Simulation summary

| Compound | Symmetry | System | Theory | Result | observed |
|---|---|---|---|---|---|
| FeLiN | Pnma | - | r²SCAN+rVV10 | D_calc 3.84 g/cc; E_coh 4.20 eV per atom | - |
| Li2Ni3Al7 | P-3m1 | - | PBE | D_calc 3.99 g/cc; E_coh 3.81 eV per atom; total density of states (TDOS) at E_F 0.25 per eV per atom | - |
| Fe4SrRbAs4 | P4/mmm | - | r2SCAN | calculated electronic band gap 0.00 eV | band gap 0 eV (1144, a metal, no gap) |
| CuNi2TeO6 | P1 | - | r2SCAN | enthalpy of formation -1.05 eV per atom | - |
| potassium calcium fluoride | Pm-3m | - | G₀W₀@r²SCAN | smallest direct quasiparticle gap from G0W0 on top of r2SCAN 10.97 eV; offset of the smallest direct gap above the band gap in G0W0 starting from r2SCAN 0.17 eV | KCaF3 (Pnma): band gap 10.86 eV |
| Na2Cu2Si4O11 | P-1 | - | r2SCAN | maximum local magnetic moment 0.71 μB; J_s 0.00 T; energy of the lowest non-ferromagnetic order relative to the ferromagnetic state -13 meV per magnetic atom | - |
| Ti3Tl | Pm-3m | - | r2SCAN | calculated electronic band gap 0.00 eV | - |
| SrPa2O6 | I4/mmm | - | DD-r²SCANH with spin-orbit coupling | calculated electronic band gap 4.26 eV | - |
| zinc metasilicate | Cmme | compare: mixture | LDA | V_0 (LDA) 13.59 A^3/atom; LDA formation energy -2.516 eV per atom | ZnSiO3 (C2/c): volume 11.05 Å³/atom (diffraction); ZnSiO3 (phase not stated): formation enthalpy -1260 kJ/mol, or -2.612 eV/atom (298 K) |
| ScNiGe | Pnma | - | r2SCAN | D_calc 6.34 g/cc; formation energy with respect to competing phases -63 meV atom⁻¹; E_coh 5.04 eV per atom; total density of states (TDOS) at E_F 0.43 per eV per atom | - |
| VMn3F8 | Cmmm | - | r²SCAN+U | volume 13.0 A^3/atom | - |
| Al3Au2Sr | P6/mmm | - | PBE | volume 20.4 A^3/atom | - |
| GaI3 | C2/m | - | r²SCAN+D4 | enthalpy of formation -0.54 eV per atom | GaI3 (phase not stated): formation enthalpy -57.2 kcal/mol (298 K) |
| ZrCa2F8 | I-42m | - | r2SCAN | enthalpy of formation -4.15 eV per atom | - |
| PaOF3 | Immm | - | r²SCAN+rVV10 | D_calc 6.61 g/cc; E_coh 6.37 eV per atom | - |
| Ir4LaB4 | P42/n | NSP calculation | PBE | bulk modulus B_0 230 GPa | - |
| TlCe | P4/mmm | - | r2SCAN | enthalpy of formation -0.43 eV per atom | - |
| TlCoO2 | I-42d | - | r²SCAN+rVV10 | enthalpy of formation -0.99 eV per atom | - |
| lithium stannate | C2/m | - | r2SCAN | energy required to release solid Li2O 0.79 eV per formula unit | - |
| VMnO4 | P21/m | - | PBE | D_calc 3.81 g/cc; formation energy with respect to competing phases 13 meV atom⁻¹; E_coh 5.68 eV per atom | - |
| half-Heusler SnCoTa | - | - | r²SCAN+rVV10 | shear modulus 98 GPa; Young's modulus 249 GPa | - |
| Ac4C2Cl5 | C2/m | - | r2SCAN | enthalpy of formation -1.87 eV per atom | - |
| CrCdGdS4 | Imma | - | PBE | volume 22.8 A^3/atom | - |
| Mg3Ca3N4 | P3m1 | - | r²SCAN+rVV10 | volume 14.3 A^3/atom | - |